Calculated properties

When orthorhombic ordered In0.25Ga0.75P0.5Sb0.5 in Amm2 is calculated with HSE06, the computed Eg (direct) is 0.341 eV, the reciprocal of the direction-averaged inverse hole effective mass is 0.110 m_0, the G_Hill is 37.94 GPa, the VRH-averaged elastic modulus E is 94.72 GPa, the νH is 0.248 and the hardness (Vickers, empirical estimate) is 5.729 GPa. When orthorhombic magnesium orthostannate (Mg2SnO4) in Imma is calculated with evGW0@r²SCAN, the computed Eg (direct) is 4.306 eV. We ran HSE06 on orthorhombic B2PAs in Pmc2_1 ((001) biaxial strain, ε = -1.2%) and found that its computed Eg (direct) is 1.795 eV, its total energy per atom referenced to zero strain is 5.168 meV/atom and its average in-plane stress (tensile positive) is -5.640 GPa. We ran r²SCAN+rVV10+SOC on cubic strontium hexafluorogermanate (SrGeF6) in Fm-3m and found that its computed Eg (direct) is 7.229 eV. When tetragonal PbClBr in P4/nmm is calculated with HSE06, the computed Eg (direct) is 3.927 eV. When anatase-type ZrO2 in I41/amd (at 12 GPa) is calculated with DD-RSH-CAM, the computed Eg (direct) is 7.290 eV. In experiments on ZrO2 (monoclinic, P21/c) at ambient pressure, the smallest direct gap is 5.3 eV (electron energy loss spectroscopy). When tetragonal MgAs2 in I4_122 is calculated with mBEEF, the computed Eg (direct) is 1.463 eV. When trigonal HgSiPH in P3m1 is calculated with MS2, the computed Eg (direct) is 1.498 eV. When tetragonal CrCu2S4 in I-42m (P = 8 GPa) is calculated with HSE06, the computed Eg (direct) is 1.295 eV. We ran DD-r²SCANH+SOC on orthorhombic TiCsKRbOF5 in Imm2 and found that its computed Eg (direct) is 9.306 eV. We ran r2SCAN on rhombohedral Cu2TeBr6 in R-3 (+2.4% [1-100] uniaxial strain, lateral dimensions fixed) and found that its computed Eg (direct) is 1.544 eV. We ran r²SCAN0 on monoclinic ordered InSe0.5S0.5 in Cm and found that its computed Eg (direct) is 3.006 eV. When rhombohedral Ga3BP4 in R3m is calculated with evGW0@r²SCAN, the computed Eg (direct) is 1.687 eV. We ran RS-DDH on rhombohedral ordered Ba0.5Sr0.5Te in R3m (in the BaCaTe2 lattice) and found that its computed Eg (direct) is 3.027 eV. We ran r²SCAN+D4+SOC on monoclinic ordered Mg0.25Hg0.25Zn0.25Cd0.25Te in Cm ((010) biaxial strain, ε = -2%) and found that its computed Eg (direct) is 0.844 eV. We ran r²SCAN+D3(BJ) on tetragonal Al2TeSe4 in I4/m ((001) biaxial strain, ε = +2%) and found that its computed Eg (direct) is 2.078 eV. When monoclinic AgScSSe in Cm ((010) biaxial strain, ε = -1%) is calculated with r2SCAN, the computed Eg (direct) is 1.702 eV. We ran SCAN on tetragonal ordered PbSn0.5Ge0.5P2 in I-4 (remark: doubtful: the gap is so narrow that the bands may be crossed or inverted) and found that its computed Eg (direct) is 0.299 eV. When Bi2OSe2 in Cmc21 (on the lattice of Bi2OS2) is calculated with HSE06, the computed Eg (direct) is 1.549 eV. When wolframite-type magnesium tungstate is calculated with TASK, the computed Eg (direct) is 4.381 eV. Experiment gives MgWO4 (P2/c) a band gap of 4.95 eV (77 K, excitation threshold of thermally stimulated luminescence). When NOF in P212121 (at 1.5 GPa) is calculated with DD-r²SCANH (remark: doubtful: the cells may differ in a second way, such as a distortion that only some of them made, so their differences needn't come from the stated change), the computed Eg (direct) is 6.130 eV. When black orthorhombic cesium lead iodide ((001) biaxial strain, ε = +0.5%) is calculated with r2SCAN, the computed Eg (direct) is 2.910 eV. We ran GW (G0W0@r²SCAN) on tetragonal Al2InP2As in I-4m2 ((110) biaxial strain, ε = -4.5%) and found that its computed Eg (direct) is 2.204 eV. We ran PBEsol+SOC on cubic AlAuTi in F-43m and found that its computed Eg (direct) is 0.476 eV. We ran PBEsol on tetragonal KCsSe in P4/nmm and found that its computed Eg (direct) is 2.025 eV. When monoclinic ordered Sr0.5Ca0.5O2 in C2 is calculated with WC, the computed Eg (direct) is 3.332 eV. When CsLaO2 in R3m is calculated with DSH, the computed Eg (direct) is 5.619 eV. When hexagonal TiSi2C3 in P6_3mc (under uniaxial strain of +2% in the [0001] direction) is calculated with ωB97X, the computed Eg (direct) is 6.736 eV. We ran HSE06 on monoclinic Ge2BiSbS5 in Cm and found that its computed Eg (direct) is 0.807 eV. When 15R-ZnS in R3m (+3% biaxial strain in the (0001) plane) is calculated with HSEsol (remark: doubtful: a label or description may not fit the structure that was computed), the computed Eg (direct) is 3.015 eV. Experimentally, unstrained ZnS (sphalerite, F-43m) has a band gap of 3.7 eV (0 K). When trigonal ordered Ge0.25Si0.75 in P3m1 ((0001) biaxial strain, ε = +2.4%) is calculated with ωB97X, the computed Eg (direct) is 5.221 eV. When TiRuAl2 in F-43m (at 12 GPa) is calculated with MS2, the computed Eg (direct) is 0.549 eV.